First-principles data

According to r²SCAN, a rhombohedral Sr3CaIrO6(11-20) slab (R-3c) has a VBM depth below vacuum of 2.37 eV.
According to r²SCAN, cubic Mg4P6N12S (I-43m) has a magnetic moment of 0.00 μ_B/atom.
At the HSE06 level, trigonal SrGe4O9 (P321) shows a calculated E_gap of 5.21 eV.
According to AMSET without the carriers' screening of phonons (r2SCAN's bands fitted to HSE06's, with spin-orbit coupling), tetragonal CsLiZnS2 (I-4m2) has a polar optical phonon (POP) fraction of intrinsic electron scattering at 600 K of 98 %, an AMSET n-type PF_best/PF_worst at 600 K and the optimal doping for the best axis of 1.8, an n-type PF_max at 600 K (AMSET, best axis) of 2.2 μW/(cm K²), an electrical conductivity σ calculated with AMSET for 10¹⁹ cm⁻³ electron doping at 600 K of 29 S/cm and an electron mobility at n = 10¹⁹ cm⁻³ and 600 K (AMSET) of 18 cm² V⁻¹ s⁻¹.
At the r²SCAN level, a chalcopyrite MgSnAs2(101) slab shows an E_surf of 0.73 J/m².
At the r2SCAN+rVV10 level, tetragonal TlAsO4 (I41/a) shows an average volume per atom of 11.6 Å³ per atom.
According to Boltzmann equation in r2SCAN+rVV10, tetragonal CaBeSn2As4 (I-4) has a wave-like tunneling fraction of the lattice thermal conductivity at room temperature from the Boltzmann transport equation with r2SCAN of 4.16 %, a max-to-min anisotropy ratio of the phonon thermal conductivity at room temperature from r²SCAN BTE calculations of 1.33, a smallest principal value of the lattice thermal conductivity tensor at room temperature from the Boltzmann transport equation with r²SCAN of 1.66 W/(m K), an average phonon linewidth-to-frequency ratio at room temperature from the Boltzmann transport equation with r2SCAN of 1.93 % and a mean phonon thermal conductivity κph at room temperature calculated using r2SCAN with van der Waals corrections of 2.03 W/(m K).
At the r²SCAN level, a rhombohedral BaAl2Sb2O7(0001) slab (R32) (remark: may be polar) shows an E_surf of 1.80 J/m².
According to r²SCAN, cryolite-type Na3InF6 has an average volume per atom of 13.3 Å³ per atom.
According to r²SCAN, a sulvanite Cu3NbSe4(111) slab (P-43m) (remark: may be polar) has an E_surf of 0.65 J/m².
According to HSE06, orthorhombic Ba5Ga6O14 (Cmc21) has a calculated E_gap of 4.56 eV.
At the r²SCAN level, Fe2IrGa (F-43m) shows a formation energy from the elements of -0.26 eV per atom.
At the r²SCAN level, tetragonal NaTl2Pb (I4/mmm) shows a density of 9.33 g/cm^3, an E_hull (compound itself excluded from the hull) of 12 meV per atom, a cohesive energy Ec of 2.14 eV per atom and a density of states at the Fermi energy of 0.42 per eV per atom.
According to PBEsol, the (310) surface of RhBe (Pm-3m) has a work function of 4.59 eV.
At the G₀W₀@PBEsol level, hexagonal NiRu3 (P63/mmc) (start: PBEsol) shows an electron lifetime at 2 eV (G0W0 on PBEsol) of 3.7 fs, an electron inelastic mean free path at 2 eV (G0W0 on top of PBEsol) of 1.98 nm, a G0W0/PBEsol hot-hole lifetime at 2 eV of 5.0 fs, a PBEsol+G₀W₀ inelastic mean free path (IMFP) of 2 eV holes of 1.3 nm and an electron inelastic mean free path at 5 eV (G0W0 on top of PBEsol) of 1.7 nm.
At the HSE06 level, Cs2SiSe3 (C2/m) shows a calculated E_gap of 3.16 eV.
According to r²SCAN, LuAlO3 (Pnma) has a magnetic moment of 0.00 μ_B/atom.
According to G₀W₀@r2SCAN, monoclinic CaV3O8 (C2/m) (start: r²SCAN) has an Eg (G0W0/r2SCAN) of 1.53 eV, a smallest direct QP gap between same-spin bands from single-shot GW on r2SCAN of 1.63 eV, an exchange splitting of the conduction band minimum from G0W0 on top of r2SCAN of 0.46 eV and an energy separation between the spin-up and spin-down valence band maxima in single-shot GW starting from r2SCAN of 1.87 eV.
According to r2SCAN's bands fitted to HSE06's (with spin-orbit coupling), MgCdO2 (Pna21) (temperature: 900, bands: hse06, carriers: electrons, doping: 19) has a band-gap energy of the bands employed, from HSE06 with spin-orbit coupling (SOC) of 2.89 eV.
At the r2SCANh level, monoclinic GaAl2N3 (Cm) shows a calculated minimum direct energy gap of 4.69 eV, a calculated Eg (with SOC) of 4.68 eV, a density of 4.30 g/cm^3 and an E_hull (compound itself excluded from the hull) of 6 meV per atom. Measurements on GaAl2N3 (alloy, P63mc) find a band gap of 4.87 eV (film, optical transmittance and reflectance).
According to DD-r2SCANH with spin-orbit coupling, monoclinic AlNbO4 has a DD-r²SCANH direct–fundamental gap difference Eg,dir − Eg of 0.24 eV.
According to r²SCAN, an orthorhombic Li4MgHg3(112) slab (Immm) has a work function of 3.14 eV.
According to r2SCANh, tetragonal AgAlTe2 (I-42d) has an average volume per atom of 30.6 Å³ per atom. When it is measured, the volume is 29.31 Å³/atom (diffraction).
According to r²SCAN, rhombohedral CaCdO2 (R-3m) has a maximum directional lattice thermal conductivity at room temperature from the Boltzmann transport equation with r2SCAN of 9.59 W/(m K) and a relative increase in r²SCAN κ_lat at room temperature on removing phonon-isotope scattering of 1.84 %.
At the r2SCAN+rVV10 level, orthorhombic InS shows a maximum acousto-optical figure of merit n⁶p²/(ρv³) for longitudinal sound waves of 398.57 10⁻¹⁵ s³/kg, a highest value of the Brillouin figure n⁷p²/(ρv) of 5108 10⁻⁹ m² s/kg, a pressure dependence of the mean index of refraction d⟨n⟩/dP of 88.63 10⁻³ per GPa and a maximum stress-optic coefficient of 41.2 per TPa.
According to r²SCAN, orthorhombic LaGaO3 (Pnma) has a bulk modulus B of 180 GPa. Measurements on it find a bulk modulus of 172 GPa (isothermal equation of state from diffraction to 2.2 GPa).
According to PBEsol, tetragonal ScTi2N3 (I4/mmm) has a room-temperature resistivity of 22.1 μΩ cm.
At the r2SCAN+rVV10 level, Li2CaCeF8 (I-4) shows a density of 3.96 g/cm^3, an E_hull (compound itself excluded from the hull) of -17 meV per atom and a cohesive energy Ec of 5.24 eV per atom.
At the r2SCAN+U level, RbFeMo2O8 (P-3m1) (remark: the magnetic order is undecided) shows a highest magnetic moment on any atom of 4.05 μB, a saturation magnetic polarisation Js of 0.00 T and a FM stabilisation energy against the most favourable competing order of 0.0 meV per magnetic atom. As measured, RbFeMo2O8 (P-3) has an ordered moment of 3.9 μB (for Fe).
At the HSE06, with a whole hole level, monoclinic NaCu(SO4)F (C2/c) (element: O, hole: whole) shows a first-inflection energy of the oxygen K absorption edge with the HSE06 hybrid functional of 531.0 eV, an energy of the first absorption maximum at the oxygen K edge calculated with HSE06 of 531.33 eV, a X-ray absorption cross-section at the first maximum of the oxygen K edge calculated with HSE06 of 0.136 Mb and a HSE06 O K-edge XANES main peak position of 538.0 eV.
At the r2SCAN, for the best-conducting or the mean polarisation level, Ca7Tl3O2 (Cmmm) (remark: above a zero of ε1 at 0.90 eV that is too damped to count) shows an energy of the lowest-lying plasmon mode for the most conducting or the mean polarization of 8.28 eV.
According to r2SCAN+rVV10, tetragonal MgHg3Se4 (I-42m) has a magnetic moment of 0.00 μ_B/atom.